Relaxed structures from a DFT study of Pd on Ge's site in GeO2 (P42/mnm)

They can include metastable forms and reference structures, such as a clean host or a free molecule. Learned potentials proposed many of the starting structures, and made any amorphous part.

A periodic cell (Ge31O64Pd, charge -2, net moment 2 μB), relaxed in DD-RSH-CAM with forces of up to 0.13 eV/Å left:
96
Lattice="0 8.8233 -5.7402 8.8233 0 -5.7402 -8.8233 0 -5.7402" pbc="T T T"
O 0.918 7.906 -15.574
O -1.379 7.446 -14.338
O 0.845 3.567 -12.922
O -0.857 5.26 -12.91
Ge -2.207 6.618 -12.919
Ge 2.211 6.613 -12.912
O -3.565 7.968 -12.91
O 0.853 7.971 -12.885
O 5.257 7.979 -12.922
O -1.348 3.043 -11.482
Ge -0.007 4.396 -11.482
O -3.06 5.765 -11.482
O 1.359 5.756 -11.482
O -5.782 7.477 -11.482
O -1.364 7.462 -11.482
O 3.067 7.465 -11.482
Ge -4.429 8.818 -11.482
O -3.559 3.559 -10.051
O -5.266 5.266 -10.052
O -0.857 5.26 -10.053
Ge 2.211 6.613 -10.052
O -3.565 7.968 -10.053
O 0.853 7.971 -10.079
Ge -2.184 2.184 -10.022
Ge 2.229 2.231 -10.049
O 0.844 3.567 -10.041
O 5.262 3.562 -10.039
O 3.56 5.264 -10.039
Ge -6.641 6.641 -10.022
Ge -2.208 6.617 -10.045
Ge 6.593 6.594 -10.049
O 5.256 7.979 -10.041
O -0.919 0.92 -9.833
Ge -0.001 0.001 -8.597
O -3.107 1.384 -8.583
O 1.378 1.379 -8.598
O 5.717 1.384 -8.641
O -5.755 3.07 -8.617
O -1.384 3.107 -8.583
O 3.069 3.071 -8.607
O 7.439 3.107 -8.641
Ge -4.412 4.413 -8.614
Ge 0 4.413 -8.612
Ge 4.411 4.413 -8.61
O -7.441 5.718 -8.583
O 1.383 5.718 -8.641
O -3.07 5.755 -8.617
O 5.753 5.755 -8.607
O -5.718 7.441 -8.583
O -1.379 7.446 -8.626
O 3.105 7.441 -8.641
O 0.918 7.905 -7.39
O -5.258 0.846 -7.182
O 3.564 0.858 -7.17
Ge -6.594 2.231 -7.174
Ge -2.212 2.212 -7.172
Ge 2.206 2.208 -7.178
Ge 6.639 2.184 -7.201
O -3.562 3.562 -7.184
O 0.856 3.566 -7.17
O 5.264 3.559 -7.172
O -5.263 5.263 -7.184
O -0.846 5.258 -7.182
O 3.558 5.266 -7.172
Ge -2.231 6.594 -7.174
Ge 2.183 6.641 -7.201
O -0.854 0.854 -7.145
Ge -0.001 0.001 -5.742
Ge 4.428 0.007 -5.742
O 5.781 1.348 -5.741
O -3.069 1.36 -5.742
O 1.362 1.364 -5.742
O -7.345 1.48 -5.742
O -5.711 3.115 -5.741
O -1.36 3.069 -5.742
O 3.058 3.06 -5.742
Ge -4.412 4.413 -5.742
Ge 0.006 4.43 -5.742
Ge 4.411 4.413 -5.741
O -3.114 5.711 -5.742
O 1.347 5.782 -5.741
O -1.479 7.346 -5.742
O -5.258 0.846 -4.301
O -0.854 0.854 -4.339
O 3.564 0.858 -4.313
Ge -2.212 2.212 -4.312
Ge 2.206 2.208 -4.305
O 0.856 3.565 -4.313
O -0.846 5.258 -4.301
Ge -4.412 0.001 -2.871
Ge 0 0.001 -2.886
Ge 4.411 0.001 -2.871
O 1.378 1.379 -2.885
Ge -0.001 4.413 -2.872
O -0.919 0.92 -1.65
Pd -0.001 0.001 -0.001
